We ran optPBE-vdW on ordered GaP0.5As0.375Sb0.125 (P3m1) (under uniaxial strain of +2% in the [11-20] direction) and found that its mean atomic volume is 24 A^3/atom.

We ran DFT-r2SCAN on BiMn2Na3O6 (C2) (+0.75% isotropic strain within the (001) plane) and found that its largest atomic spin magnetic moment is 3.671 Bohr magnetons, its strain energy is 1.016 meV atom⁻¹ and its average in-plane stress (tensile positive) is 1.891 GPa.

We ran DD-PBE0 on zircon VLuO4 and found that its calculated minimum vertical band gap is 4.940 eV. As measured, it has a band gap of 3.79 eV (normal-incidence reflectance maximum).

We ran MACE-MPA-0 (machine-learned potential) on Ni6N (P-31m) (remark: without LO-TO splitting) and found that its top zone-centre optical mode is 562 cm-1.

We ran HSE12s on half-Heusler NiErSb (F-43m) (-1% isotropic strain within the (110) plane) and found that its density of states N(E) averaged over approximately EF ± 0.2 eV is 0.027 states/eV per atom, its spin polarization P close to the Fermi level is 16.66 % and its largest atomic spin magnetic moment is 3.035 Bohr magnetons.

We ran PET-OMat-S (machine-learned potential) on Ag2CdSnSe3Te (Ama2) and found that its Hill-averaged shear modulus GH is 11.13 GPa, its VRH-averaged elastic modulus E is 30.53 GPa, its max. Γ phonon freq. (computed cell) is 196.1 cm-1, its relative energy vs. Cm ordering is 39.63 meV atom⁻¹, its Poisson's ratio from the Hill-averaged bulk and shear moduli is 0.372 and its longitudinal sound velocity vl (polycrystalline) is 3.142 km/s.

We ran DFT-r2SCAN on Cu3AsTe4 (Pmn21) (-1.5% isotropic strain within the (001) plane) and found that its cell length a is 8.294 Å, its unit-cell edge length b is 7.122 Å, its c is 7.024 Å, its volumetric mass density is 6.211 g/cm^3, its average nearest-neighbor distance is 2.537 Å and its distance from tellurium to the closest atom in its first coordination shell is 2.512 Å.

We ran DFT-r2SCAN on Mg2SbN3 (C2/c) and found that its volumetric mass density is 4.644 g/cm^3, its average nearest-neighbor distance is 2.027 Å, its cell length a is 9.679 Å, its unit-cell edge length b is 6.285 Å, its c is 5.727 Å and its conventional-cell β is 119.3 °.